Calculated properties

formula; symmetry; system; functional; remark; volume [Å³/atom]; lab value
FeWO4Cl; No. 59; spins parallel; DFT (LDA); -; 16.0; -
Mn4C; No. 221; -; r²SCAN+rVV10; -; 12.1; -
MgY2Ni9; No. 160; -; SevenNet-0 (machine-learned potential); -; 13.9; -
SrPdP6; No. 12; -; WC; -; 20.6; -
YScCSe; No. 186; -; r²SCAN+rVV10+SOC; -; 18.2; -
BeZnSeTe; No. 119; -; DFT-r2SCAN; -; 22.7; -
GaSiSbN4; No. 146; -; DFT (LDA); -; 17.0; -
FeCo4Pt6Mn; No. 25; -; DFT-PBEsol; -; 13.2; -
Mn2Fe3Ga4; No. 164; at 12 GPa; DFT-PBEsol; -; 11.3; -
AgCuAl; Imma; -; DFT (LDA); -; 13.7; -
PtTe; R-3m; -; r²SCAN+D3(BJ); -; 22.8; volume 22.65 Å³/atom (diffraction)
Sr2AgO2I; No. 166; -; SevenNet-l3i5+D3(BJ) (machine-learned potential); -; 24.6; -
ZrScC4; P6/mmm; -; DFT-PBEsol; -; 8.6; -
Al2B6N5P3; No. 156; +1% uniaxial strain along [1-100]; GFN1-xTB (tight binding); -; 9.7; -
C4H5N3O2; No. 1; at 4 GPa; optPBE-vdW; doubtful: it relaxed to a cell whose proportions differ from the given one's by over 8%; 8.2; C4H5N3O2 (P1) at ambient pressure: volume 9.69 Å³/atom (105 K, diffraction)
HfB12; No. 225; -; PET-OMAD-S (machine-learned potential); -; 7.6; -
tetragonal SrHfO3; -; -; DFT-HSE06; -; 13.6; -
YRu12B6; No. 166; -; DFT-PBEsol; -; 12.2; -
LiAu4; No. 71; -; vdW-DF-cx; -; 16.8; -
AsTe; No. 225; -0.5% uniaxial strain along [001]; MACE-MPA-0 (machine-learned potential); -; 25.7; -
NbCo4Pt; No. 216; -1.5% biaxial strain in the (001) plane; DFT-r2SCAN; doubtful; 12.4; -
MgPd4Ag4; I4/mmm; -1.5% biaxial strain in the (110) plane; EAM (force field); -; 16.3; -
Mo3Ir4Co; Cmm2; -; DFT-PBEsol; -; 14.1; -
Zr2AgNi3In2; No. 115; -; DFT-PBEsol; -; 16.1; -
IrSeBr; No. 59; -; HSE06+D3(BJ); -; 22.1; -
Pb4Zr3O10; No. 139; -; MACE-MPA-0 (machine-learned potential); -; 15.4; -
Ta3NbCo8Ga4; No. 221; spins alternating (111) planes; DFT-PBEsol; -; 12.6; -
alpha-AgGaO2; No. 166; -; TPSSh; -; 12.1; AgGaO2 (Pna21): volume 13.59 Å³/atom (293 K, diffraction)
Ta2Te8ICl; No. 5; -; rev-vdW-DF2; -; 30.8; -
CaSbNO2; No. 140; -; DFT-PBEsol; -; 12.2; -
NaInP; P-1; -; DFT (LDA); -; 22.8; -
In2B2P3As; No. 156; -; rev-vdW-DF2; -; 18.1; -